DFT results

SnSb2S2Te2 (R3m), +1.2% biaxial strain in the (0001) plane by rev-vdW-DF2 => cell volume per atom 28.3 A^3/atom
NiCo2FeB2 (Cm), +1% biaxial strain in the (001) plane by GGA-PBE => lattice constant a 7.099 Å, length of lattice vector b 4.254 Å, cell parameter along the c axis 5.010 Å, ρ 7.886 g/cm^3, average nearest-neighbor distance 2.093 Å, shortest bond length from Ni to its first coordination sphere 2.144 Å
GdNiAl4 (Cmcm) by PBE+U => magnetic moment per atom 0.00 μ_B/atom
ordered Ba0.5Sr0.5F2 (P4/mmm) by GGA-PBEsol (remark: doubtful) => directionally averaged hole effective mass (harmonic mean) 3.040 m₀
TaP (tantalum phosphide) (Fm-3m) by WC => formation enthalpy -0.48 eV/atom
Ge2InGaTe5 (P3m1) by rev-vdW-DF2 => ρ 6.332 g/cm^3, average nearest-neighbor distance 2.885 Å, lattice constant a 4.193 Å, cell parameter along the c axis 16.67 Å, mean distance between the indium site and the 6 closest atoms 3.015 Å
L12 Zn3Ti by RPBE => cell volume per atom 15.6 A^3/atom [experiment: volume = 15.20 Å³/atom (diffraction)]
Zn9V2Lu (I4_1/amd) by GGA-PBE => lattice constant a 10.54 Å, cell parameter along the c axis 6.966 Å